Simulation summary

Formula & Symmetry & System & lab value & Functional & Volume [Å³ per atom] \\
\hline
Y2SnGe & Pm, #6 & - & - & r²SCAN+D3(BJ) & 24.8 \\
In4O4I3Br & Cm, #8 & - & - & rVV10 & 23.9 \\
RuPdSi & P4/nmm, #129 & - & - & GGA-PBEsol & 14.3 \\
Au4SnPbSb4 & C2/m, #12 & - & - & HSE06 hybrid DFT & 24.5 \\
Sn2S3 & C2/m & - & Sn2S3 (Pnma): volume 23.34 Å³/atom (diffraction) & rVV10 & 24.2 \\
LuScS2Br2 & Pmm2, #25 & - & - & rVV10 & 26.8 \\
ScCoIr2B2 & Cccm, #66 & -1% isotropic strain within the (010) plane & - & r²SCAN+SOC & 11.9 \\
ScZrRu2 & Fm-3m, #225 & - & - & SevenNet-l3i5 (machine-learned potential) & 17.1 \\
Fr2NbOF5 & I4mm, #107 & -3% axial strain in the [100] direction & - & r²SCAN+rVV10 & 21.7 \\
InGaSe2I2 & Cm, #8 & -0.75% isotropic strain within the (010) plane & - & HSE06+D3(BJ) & 30.9 \\
Bi2S2Se & R-3m, #166 & -0.8% axial strain in the [1-100] direction & - & rev-vdW-DF2 & 27.4 \\
Ba2SrSc & F-43m, #216 & - & - & rMS-RPBEl & 49.4 \\
MgGeAs2 (magnesium germanium diarsenide) & I-42d, #122 & - & - & MACE-MPA-0 (machine-learned potential) & 25.6 \\
Cd3Se2Te & P3m1, #156 & +1.5% isotropic strain within the (0001) plane & - & r2SCAN meta-GGA & 31.4 \\
HfO2 (hafnium dioxide) & P42/nmc, #137 & -1.5% isotropic strain within the (110) plane & unstrained HfO2 (P21/c): volume 11.53 Å³/atom (diffraction) & GGA-PBEsol & 10.6 \\
Fe4AlGa3Ge4 & I4mm, #107 & - & - & HSE06 hybrid DFT & 14.0 \\
Sc3AsSe3Te3 & R3m, #160 & - & - & BEEF-vdW & 28.6 \\
MnCo3Ga4 & P4/mmm, #123 & +1% axial strain in the [001] direction & - & r2SCAN meta-GGA & 12.1 \\
titanite-type CaGe2O5 & C2/c, #15 & - & CaGe2O5 (P1): volume 11.28 Å³/atom (diffraction) & r²SCAN+rVV10 & 11.3 \\
Ti3Fe & Immm & - & - & HSE06 hybrid DFT & 14.8 \\
Cd2OS & P3m1, #156 & P = 2 GPa & - & SevenNet-l3i5 (machine-learned potential) & 20.7 \\
BaYAu2 & P4/mmm, #123 & - & - & MS-B86bl & 27.2 \\
fct CoPt & - & - & volume 13.34 Å³/atom (diffraction) & optB88-vdW & 13.5 \\
Pb4SSe2Te & P2/m & - & - & SevenNet-0 (machine-learned potential) & 30.7 \\
MgCd2Zn2Te5 & Imm2, #44 & - & - & DFT-LDA & 30.9 \\
Nb5Mo & Cmmm, #65 & - & - & optB86b-vdW & 17.5 \\
CaMgC2N4 & P2/m, #10 & - & - & GGA-PBEsol & 12.4 \\
InCu2Sb & Pmmm, #47 & - & - & GGA-PBEsol & 19.0 \\
InAl4As2P3 & R3m, #160 & - & - & MACE-MPA-0 (machine-learned potential) & 22.8 \\
Mg2Pd2Sn & Immm & - & - & GGA-PBEsol & 18.5 \\
SnSi4Ge2C & Pm, #6 & -1% isotropic strain within the (001) plane & - & HSE06 hybrid DFT & 19.1 \\
GaAl3BAs5 & R3m, #160 & +1.5% isotropic strain within the (0001) plane & - & r2SCAN meta-GGA & 21.6 \\